Calculations on Sr2Co4CuSb3 (P-4m2) with DFT (r2SCAN) yield a DOS near EF (about ±0.2 eV) of 0.569 states/eV per atom, a spin polarisation in the vicinity of the Fermi level of -23.95 % and a maximum spin magnetic moment on a single atom of 1.546 Bohr magnetons.

Calculations on GaBiSe2Te (P3m1) ((0001) plane strained biaxially by -0.8%) with r2SCAN+D3(BJ) yield a DOS near EF (about ±0.2 eV) of 0.053 states/eV per atom, a strain energy per atom of 1.144 meV/atom and an average in-plane stress (tensile positive) of -0.819 GPa.

With HSEsol, we obtain for B20 PtAl (under uniaxial strain of +1.5% in the [110] direction) a DOS near EF (about ±0.2 eV) of 0.150 states/eV per atom, a strain energy per atom of 2.218 meV/atom and a uniaxial normal stress (compression negative) of 3.397 GPa.

Calculations on Sc3BiSe2 (Immm) (in the unit cell of Sc3BiTe2) with rSCAN yield a DOS near EF (about ±0.2 eV) of 0.702 states/eV per atom.

With DFT (PBEsol), we obtain for Sc4Sn3Ge (Pmm2) (uniaxially strained by -3% along [001], zero transverse strain) a DOS near EF (about ±0.2 eV) of 0.579 states/eV per atom, a strain energy per atom of 12.68 meV/atom and a uniaxial normal stress (compression negative) of -6.214 GPa.

With WC, we obtain for Hf2ZrTiN4 (C2/m) (under uniaxial strain of +1% in the [100] direction) a DOS near EF (about ±0.2 eV) of 0.365 states/eV per atom.

With OFR2, we obtain for Hg2CdTe3 (I4/mmm) (in the unit cell of Hg2ZnTe3) a DOS near EF (about ±0.2 eV) of 0.495 states/eV per atom.

With BLYP, we obtain for ZrVCu2Pb4 (P4mm) a DOS near EF (about ±0.2 eV) of 0.854 states/eV per atom, a spin polarisation in the vicinity of the Fermi level of 43.53 % and a maximum spin magnetic moment on a single atom of 3.012 Bohr magnetons.

Calculations on Ti6Si2BC (C2/m) with DFT (r2SCAN) yield a DOS near EF (about ±0.2 eV) of 0.615 states/eV per atom.

With DFT (PBEsol), we obtain for Fe4CoPdAu2 (I4/mmm) a DOS near EF (about ±0.2 eV) of 0.772 states/eV per atom, a spin polarisation in the vicinity of the Fermi level of -59.56 % and a maximum spin magnetic moment on a single atom of 2.739 Bohr magnetons.

With DFT (r2SCAN), we obtain for V2FeCo3 (C2) (under biaxial strain of +4.5% in the (001) plane, other dimensions fixed) (remark: doubtful) a DOS near EF (about ±0.2 eV) of 0.954 states/eV per atom, a spin polarisation in the vicinity of the Fermi level of -30.58 % and a maximum spin magnetic moment on a single atom of 2.681 Bohr magnetons.

Calculations on Sc2PdSi2 (C2/m) with hybrid DFT (HSE06) (remark: doubtful: the average over energy may be far from the value at the Fermi level itself, and can even change the other way) yield a DOS near EF (about ±0.2 eV) of 0.539 states/eV per atom.

With revTPSS, we obtain for Ni6AlTe2 (I4mm) (remark: doubtful: the average over energy may be far from the value at the Fermi level itself, and can even change the other way) a DOS near EF (about ±0.2 eV) of 0.618 states/eV per atom.

Calculations on PdNiIn4 (P4/mmm) (in the unit cell of PdAuIn4) with DFT (PBEsol) yield a DOS near EF (about ±0.2 eV) of 0.478 states/eV per atom.

Calculations on CaLaSe2 (P4/mmm) ((001) plane strained biaxially by +0.75%) with PBEsol+SOC yield a DOS near EF (about ±0.2 eV) of 0.355 states/eV per atom, an average electron speed at the Fermi level of 6.798 10⁵ m/s, a strain energy per atom of 1.565 meV/atom and an average in-plane stress (tensile positive) of 1.246 GPa.

With r2SCAN+SOC, we obtain for HfPd2In (P4/mmm) a DOS near EF (about ±0.2 eV) of 0.564 states/eV per atom.

Calculations on ZrAg2Ga (Fm-3m) with PBEsol+SOC yield a DOS near EF (about ±0.2 eV) of 0.334 states/eV per atom.

Calculations on In3As2Sb (P-3m1) (under uniaxial strain of -2.4% in the [0001] direction) with DFT (PBEsol) yield a DOS near EF (about ±0.2 eV) of 0.474 states/eV per atom, a strain energy per atom of 1.985 meV/atom and a uniaxial normal stress (compression negative) of -1.116 GPa.

Calculations on MoCoGe (P63mc) (at 6 GPa) with DFT (PBEsol) yield a DOS near EF (about ±0.2 eV) of 0.961 states/eV per atom and a ΔH relative to Pnma of 82.57 meV/atom.

Experiment gives Fe3Ga (Fm-3m) an ordered moment of 2.5 μB (for Fe). Calculations on Fe3Ga (Pm-3n) with DFT-LDA yield a DOS near EF (about ±0.2 eV) of 0.685 states/eV per atom, a spin polarisation in the vicinity of the Fermi level of -3.82 % and a maximum spin magnetic moment on a single atom of 2.157 Bohr magnetons.

Calculations on HfMnCoRh (F-43m) with rMS-RPBEl yield a DOS near EF (about ±0.2 eV) of 0.384 states/eV per atom, an average electron speed at the Fermi level of 4.152 10⁵ m/s, a spin polarisation in the vicinity of the Fermi level of 61.31 % and a maximum spin magnetic moment on a single atom of 3.815 Bohr magnetons.

Calculations on Ge2TeSe6 (P-31m) with rev-vdW-DF2 yield a DOS near EF (about ±0.2 eV) of 0.215 states/eV per atom.

Calculations on Ag2AuIn (P4/mmm) with rSCAN yield a DOS near EF (about ±0.2 eV) of 0.271 states/eV per atom and an average electron speed at the Fermi level of 13.02 10⁵ m/s.

Calculations on Cd3SeTe2 (I4/mmm) (at 3 GPa) with WC yield a DOS near EF (about ±0.2 eV) of 0.368 states/eV per atom.